Computed values

## NbRu5NiAl5 (space group I-4m2)
SevenNet-l3i5 (machine-learned potential) results
Voigt–Reuss–Hill shear modulus: 66.49 GPa
polycrystalline Young's modulus (Hill): 180.4 GPa
elastic constant C11: 299.6 GPa
elastic constant C12: 155.6 GPa
elastic constant C13: 169.3 GPa
elastic constant C33: 296.7 GPa

## LiCa2AgCl6 (space group R3), 1.5 GPa
DFT-r2SCAN results
median optical transition energy: 9.810 eV

## V2Al5Fe (space group Cmmm), 10 GPa
DFT-PBEsol results
unit cell dimension a: 5.197 angstrom
cell parameter along the b axis: 7.825 angstrom
c lattice constant: 5.200 angstrom
density: 4.595 g/cm³
average nearest-neighbor distance ⟨dNN⟩: 2.572 angstrom
d_min(Al–first shell): 2.545 angstrom

## PtPd4Zn5 (space group P4/mmm)
DFT-PBEsol results
cell volume per atom: 14 Å³ per atom

## Au3Cu2 (space group R-3m)
TM results
D(E) averaged from about 0.2 eV below to about 0.2 eV above EF: 0.299 states/eV per atom

## InAlP2 (space group P-4m2), +2% uniaxial strain along [001]
GW (G0W0@PBE) results
calculated Eg^dir: 2.415 eV
expt.: In0.5Al0.5P (zincblende random alloy, F-43m): smallest direct gap 2.6 eV (film, low-temperature optical absorption)

## Ta2Ir (space group I4/mmm), -2% uniaxial strain along [001]
DFT-PBEsol results
cell volume per atom: 16 Å³ per atom

## Rh6PdCu (space group C2/m)
DFT-r2SCAN results
d_min(Pd–first shell): 2.677 angstrom
longest center-to-vertex distance in the Pd coordination polyhedron: 2.705 angstrom

## VSnO2 (space group R-3m)
DFT (LDA) results
remark: doubtful: it includes the strain energy of another functional's geometry
ΔHf: -1.9 eV per atom

## MnMoFe2As4 (space group Pm)
HISS results
net magnetization: 1.1 Bohr magnetons per atom

## PbSnZnSe3 (space group I4mm)
DFT-r2SCAN results
D(E) averaged from about 0.2 eV below to about 0.2 eV above EF: 0.078 states/eV per atom

## In3GaSe3S (space group R3m)
PBE0 results
calculated Eg^dir: 1.831 eV